First-principles data

B4N3As (Amm2) was studied in r²SCAN+rVV10, where its average volume per atom equals 11 Å^3/atom.

Within PBEsol, orthorhombic Pb2SbNbO6 (Amm2, No. 38) (ε_biax = +1.2% in the (001) plane) is found to have an average volume per atom of 16 Å^3/atom.

Within RPBE, cubic PdPtCu6 (Fm-3m, No. 225) is found to have an average volume per atom of 13 Å^3/atom.

rhombohedral ordered Ta0.5Nb0.5C (R-3m, No. 166) ([0001] axis strained uniaxially by +1.5%) was studied in r2SCAN, where its average volume per atom equals 11 Å^3/atom.

In the lab, MoP (P-6m2) shows a volume of 14.35 Å³/atom (diffraction). hexagonal MoP was studied in r2SCAN, where its average volume per atom equals 14 Å^3/atom.

orthorhombic Ba2BiTaO6 (Pmm2, No. 25) was studied in vdW-DF2, where its average volume per atom equals 19 Å^3/atom.

Within SevenNet-l3i5 (machine-learned potential), tetragonal RuIn3 (P42/mnm, No. 136) ([110] axis strained uniaxially by -3%) is found to have an average volume per atom of 23 Å^3/atom.

Within SevenNet-0 (machine-learned potential), tetragonal SrCaTiSnO6 (I-4, No. 82) is found to have an average volume per atom of 13 Å^3/atom.

As measured, LaGa2 (P6/mmm) has a volume of 23.71 Å³/atom (diffraction). hexagonal LaGa2 (P6/mmm, No. 191) was studied in PBEsol, where its average volume per atom equals 23 Å^3/atom.

trigonal ordered Ga0.5Al0.5N (P3m1, No. 156) ([1-100] axis strained uniaxially by +2%) was studied in PET-MAD-S 1.6 (machine-learned potential), where its average volume per atom equals 11 Å^3/atom.

Within MACE-MPA-0 (machine-learned potential), orthorhombic In2AlSb2As (Imm2, No. 44) is found to have an average volume per atom of 31 Å^3/atom.

tetragonal Pb2HfTiO6 (P4/mmm, No. 123) (at a pressure of 4 GPa) was studied in PBE, where its average volume per atom equals 13 Å^3/atom.

cubic KSc3VP4 (P-43m, No. 215) (ε_biax = -1.2% in the (001) plane) was studied in PET-OMat-S (machine-learned potential), where its average volume per atom equals 27 Å^3/atom.

Within PET-OMAD-S (machine-learned potential), orthorhombic Mg3SnSe2Te2 (Pmmm, No. 47) ([001] axis strained uniaxially by +2.25%) is found to have an average volume per atom of 25 Å^3/atom.

ZnPbSSe (P3m1) was studied in PBEsol, where its average volume per atom equals 27 Å^3/atom.

Within MACE-MPA-0 (machine-learned potential), monoclinic ordered PbS0.5Se0.5 (C2/m, No. 12) is found to have an average volume per atom of 29 Å^3/atom.